Calculated properties

When RuGe [P6/mmm] (on the lattice of FeGe) is calculated with r2SCAN, the wavenumber of the lowest-lying optical phonon at the Brillouin zone centre (negative if imaginary) is -129.5 1/cm.
We ran PBEsol on tetragonal PtTl$_2$Br$_5$Cl [I4mm, no. 107] (remark: doubtful) and found that its one-third of the trace of the high-frequency dielectric tensor is 5.632 and its long-wavelength index of refraction (isotropic average) is 2.373.
We ran GW (G₀W₀@PBE) on trigonal AlYAs$_2$ [P3m1, no. 156] and found that its calculated band gap is 1.55 eV.
When monoclinic Cu$_2$CaSeS [C2/m, no. 12] is calculated with r²SCAN+rVV10, the electron effective mass m* is 0.19 m_0.
When monoclinic TlKRb$_2$I$_4$ [P2/m, no. 10] is calculated with HSE06, the calculated band gap is 4.27 eV.
We ran EAM (force field) on Pd (ε$_{biax}$ = -1.6% in the (110) plane) and found that its cell volume per atom is 14.5 Å³/atom. In the lab, unstrained Pd (Fm-3m) shows a volume of 14.71 Å³/atom (diffraction).
We ran r2SCAN on LiZn3 [P63/mmc] and found that its cell volume per atom is 13.8 Å³/atom.
When Ta5NbN10 [Amm2] is calculated with PBEsol, the incompressibility is 253 GPa.
When GaAl3AsSb3 [R3m] (+3% uniaxial strain along [1-100], other dimensions held) is calculated with PBEsol, the wavenumber of the lowest-lying optical phonon at the Brillouin zone centre (negative if imaginary) is 39.83 1/cm.
When cubic Cu$_2$TaMg [Fm$\bar{3}$m, no. 225] is calculated with r2SCAN, the N(E) within ~0.2 eV of E$_F$ is 0.457 states/eV per atom, the ⟨v$_F$⟩ is 5.139 10⁵ m/s, the modulus of rigidity (Hill average) is 64.93 GPa, the E$_{VRH}$ is 169.1 GPa, the c$_{11}$ is 193.1 GPa and the c$_{12}$ is 117.5 GPa.
When KAgCdS2 [P2/c] is calculated with r2SCAN, the calculated band gap is 2.36 eV. In experiments on KAgCdS2 (alloy, P-3m1), the band gap is 1.92 eV (diffuse reflectance).
We ran r2SCAN on trigonal ZnLiNaO$_2$ [P3m1, no. 156] and found that its formation energy from the elements is -1.76 eV/atom.